Simulation summary

Calculations on PbAlY$_{2}$Si$_{2}$ (P-1) with PBEsol yield a volume of 21.3 Å³ per atom.
With Stillinger-Weber (force field), we obtain for a two-dimensional structure of ordered Mo$_{0.75}$W$_{0.25}$S$_{2}$ (remark: doubtful: the cell and its end members may not have kept one structure) an energy of mixing from WS2 and MoS2 as such sheets of 0.048 meV/atom.
Calculations on CoAu3 (Pm-3m) with PBEsol (remark: not the ground state) yield a volume of 15.6 Å³ per atom.
Calculations on the (11-20) surface of AuGaTe2 (P3m1) (8.8 Å film) with PBEsol (remark: doubtful: it includes the strain energy of another functional's geometry) yield a surface energy of 0.01 J/m².
With r²SCAN+rVV10, we obtain for the (001) face of rocksalt YSb (t$_{film}$ = 12.2 Å) a work function of 4.12 eV.
With PBEsol, we obtain for a sheet of Sn2Ge2Te3Se a mean distance to the nearest neighbour of 2.708 Å, a height between the outermost atoms of 3.073 Å, a lattice constant a of 8.647 Å, a lattice constant b of 8.796 Å, a mean distance from Se to its 3 nearest neighbours of 2.634 Å and a mean distance from Te to its 3 nearest neighbours of 2.950 Å.
With PBEsol, we obtain for the (010) face of CdCaS$_{2}$O$_{8}$ (Amm2) (t$_{film}$ = 10.4 Å) a surface energy of 0.23 J/m².
With PBE, we obtain for the (11-20) face of hcp Hf (t$_{film}$ = 9.6 Å) a work function of 3.18 eV. As measured, Hf (hcp, P63/mmc) has a work function of 3.9 eV (photoemission).
With LDA, we obtain for a sheet of HfSn2S5Se (Cm) (2 layers) (remark: doubtful) an ionization potential of 6.51 eV.
Calculations on the (100) surface of MgZnO2 (Pmn21) (4.9 Å film) with HSE06@PBE yield an ionization potential of 7.12 eV.
With MACE-MPA-0 (machine-learned potential), we obtain for AgCoY$_{2}$Sb$_{2}$ (R3m) an elastic constant C44 of 38.70 GPa and a Poisson's ratio (Hill average) of 0.300.
Calculations on Ba$_{2}$GeSe$_{2}$Te$_{2}$ (P2$_{1}$/m) with PBEsol yield a volume of 32.7 Å³ per atom. In the lab, it shows a volume of 33.13 Å³/atom (diffraction).